Benchmark for Li3LaBi2 (P-3m1)

Lattice constant a. Calculations give 4.687 Å with PBEsol and 4.712 Å with HSE06. In the lab it is 4.701 Å (200 K, diffraction).

Lattice constant c. Calculations give 7.565 Å with HSE06 and 7.466 Å with PBEsol. Experiment gives 7.543 Å (200 K, diffraction).

Volume. Calculations give 24.08 Å³/atom with r2SCAN+D3(BJ)-ATM, 24.71 Å³/atom with SevenNet-l3i5 (machine-learned potential), 24.7 Å³/atom with PET-OMat-S (machine-learned potential), 24.24 Å³/atom with r2SCAN+rVV10, 24.24 Å³/atom with HSE06, 24.72 Å³/atom with optB88-vdW, 22.34 Å³/atom with HSE06+D3, 25.82 Å³/atom with LAK, 24.04 Å³/atom with MS1, 24.59 Å³/atom with r2SCAN, 23.37 Å³/atom with PBE+D3(BJ), 23.67 Å³/atom with PBEsol, 22.91 Å³/atom with LDA and 25.51 Å³/atom with RPBE. Experiment gives 24.06 Å³/atom (200 K, diffraction).